{"compound": "Ba7Ga4As9", "space_group": "Pmmn, orthorhombic", "system": "neutral Ba_{i} defect, 40-atom cell, from the pure elements", "method": "r²SCAN", "remark": "doubtful: it includes the strain energy of another functional's geometry", "formation energy [eV]": 1.88}
{"compound": "MnP-type PtGe", "space_group": "Pnma", "system": "(001) surface, 9.1 Å film", "method": "optB88-vdW", "work function [eV]": 4.84}
{"compound": "Mn2CoNi (110)", "space_group": "P4/mmm, tetragonal", "system": "8.1 Å film", "method": "PBEsol", "mean distance to the nearest neighbour [Å]": 2.389, "distance between the film's outermost nuclei [Å]": 6.111, "shortest distance between two atoms [Å]": 2.313}
{"compound": "Ca4InBi", "space_group": "P4mm, tetragonal", "system": "Sc_{Ca} defect (next to 1 Bi, 8 Ca and 4 In), 1 in 16", "method": "rSCAN", "remark": "doubtful: it includes the strain energy of another functional's geometry", "substitution energy [eV]": 0.99}
{"compound": "α-cristobalite GeO2", "space_group": "P41212", "system": "(100) surface, 5.0 Å film", "method": "PBEsol", "surface energy [J/m2]": 0.50}
{"compound": "GaBP2 (11-20)", "space_group": "P3m1, trigonal", "system": "5.2 Å film", "method": "SCAN", "ionization energy [eV]": 5.55}
{"compound": "GeSi2N4", "space_group": "Pm, monoclinic", "system": "C_{N} defect (site 4 of 8), 1 in 16", "method": "HSE03", "calculated widest gap near the Fermi level [eV]": 2.628, "calculated gap between filled and empty levels [eV]": 1.871, "net spin moment of the cell [μB]": 1, "largest spin moment on one atom [μB]": 0.382}
{"compound": "MgZnSnSe4", "space_group": "Aem2, orthorhombic", "method": "PBEsol", "lattice constant a [Å]": 8.162, "lattice constant b [Å]": 8.108, "lattice constant c [Å]": 11.17, "density [g/cm³]": 4.711, "mean distance to the nearest neighbour [Å]": 2.496, "mean distance from Mg to its 4 nearest neighbours [Å]": 2.574}
{"compound": "VO2", "system": "(100) film, about 11 Å thick, with S for the outermost O", "method": "LDA", "mean distance to the nearest neighbour [Å]": 1.882, "height between the outermost atoms [Å]": 12.10, "distance from a replaced site to the nearest atom of the rest of the film [Å]": 2.233}
{"compound": "PbSnSSe", "space_group": "R3m", "system": "(11-20) surface, 8.5 Å film", "method": "PET-OMAD-S (machine-learned potential)", "surface energy [J/m2]": 0.30}
{"compound": "MnFe3", "space_group": "Cmmm", "method": "PBEsol", "formation energy [eV/atom]": 0.04}
{"compound": "MnCoNi2 (110)", "space_group": "Pmmm, orthorhombic", "system": "8.3 Å film", "method": "MEAM (force field)", "surface energy [J/m2]": 1.59}
{"compound": "palladium ditelluride", "space_group": "P-3m1, trigonal", "method": "PBEsol", "lattice constant a [Å]": 4.035, "lattice constant c [Å]": 5.087, "expt.": "a = 4.037, c = 5.132 Å (CdI2 type, 300 K, powder XRD refinement)"}
{"compound": "SiGe", "space_group": "Cm, monoclinic", "system": "neutral V_{Si} defect (site 2 of 6), 36-atom cell, Ge-rich", "method": "MACE-MPA-0 (machine-learned potential)", "formation energy [eV]": 2.15}
{"compound": "yttrium sesquioxide (001)", "space_group": "P-42_1c, tetragonal", "system": "11.7 Å film", "method": "PBEsol", "mean distance to the nearest neighbour [Å]": 2.103, "distance between the film's outermost nuclei [Å]": 10.57, "shortest distance between two atoms [Å]": 2.015}
{"compound": "Y2OTe2", "space_group": "P-6m2", "system": "(11-20) surface, 6.0 Å film", "method": "r²SCAN", "remark": "doubtful: it includes the strain energy of another functional's geometry", "surface energy [J/m2]": 0.52}